First-principles data

| crystal | symmetry | system | method | calculated VBM–CBM gap [eV] | experiment |
|---|---|---|---|---|---|
| PtGe2 | Pnnm | - | TASK | 0.00 | band gap 0 eV (metallic, no gap) |
| cubic VInF$_3$ | Pm$\bar{3}$m | ε$_{biax}$ = -2% in the (111) plane | HSE | 2.30 | - |
| orthorhombic La$_2$B$_3$C | Imm2 | - | HSE | 0.00 | - |
| orthorhombic IrSi$_2$ | Pnnm | - | HSE12s | 0.00 | - |
| tetragonal Mo$_2$Si | I4/mcm | - | optB86b-vdW | 0.00 | - |
| NaHS | I4/m | -2.4% biaxial strain in the (001) plane | GW (G₀W₀@r2SCAN) | 5.00 | - |
| MgSnN2 | I-42d | - | GGA-PBEsol | 1.03 | MgSnN2 (alloy, Fm-3m): band gap 2.3 eV |
| monoclinic TaNbPt$_{10}$ | C2/m | - | optPBE-vdW | 0.00 | - |